Simulation summary

In the lab, MnO (Fm-3m) shows a volume of 10.98 Å³/atom (diffraction). When MnO in R-3m, rhombohedral is calculated with r2SCAN+U, the V/N is 11.0 Å³/atom.